Calculated properties

Within r2SCAN, Tm2Ge2O7 (space group Fd-3m) is found to have a volume of 10.8 Å^3/atom. Experiment gives Tm2Ge2O7 (P41212) a volume of 12.78 Å³/atom (diffraction). LiFe3Pd4Al8 (space group R-3m) was studied in r2SCAN, where its volume equals 13.4 Å^3/atom. Within r2SCAN, Tl2MoO6 (space group C2/c) is found to have a volume of 14.1 Å^3/atom. BaCo4N2 (space group P1) was studied in r2SCAN, where its volume equals 14.4 Å^3/atom. Within r2SCAN, Cd2AuSbS4 (space group P-3m1) is found to have a volume of 26.2 Å^3/atom. CuInSn2SiN4 (space group R3m) was studied in r²SCAN+rVV10, where its volume equals 16.3 Å^3/atom. Sc2WTe5 (space group P6_3/mmc) was studied in r²SCAN+rVV10, where its volume equals 27.7 Å^3/atom. SnMo2O5 (space group P2_1/c) was studied in r²SCAN+rVV10, where its volume equals 13.0 Å^3/atom. Within r2SCAN, Be2InSi2N5 (space group C2) is found to have a volume of 9.5 Å^3/atom. Ca4YAl5O10 (space group P2_1/c) (nonmagnetic calculation) was studied in r2SCAN, where its volume equals 12.6 Å^3/atom. Within r2SCAN, Nb4Tc2O15 (space group C2/c) (nonmagnetic calculation) is found to have a volume of 11.7 Å^3/atom. Within r2SCAN, HfPtGe (space group Pnma) is found to have a volume of 16.8 Å^3/atom. YRuVO6 (space group Pc) was studied in r2SCAN, where its volume equals 12.2 Å^3/atom. Within r²SCAN+U, TiRuO4 (space group I41md) is found to have a volume of 10.6 Å^3/atom. monazite-type calcium selenate (space group P2_1/c) was studied in r2SCAN, where its volume equals 13.1 Å^3/atom. CoZrRuO6 (space group P2/m) was studied in r²SCAN+U, where its volume equals 10.8 Å^3/atom.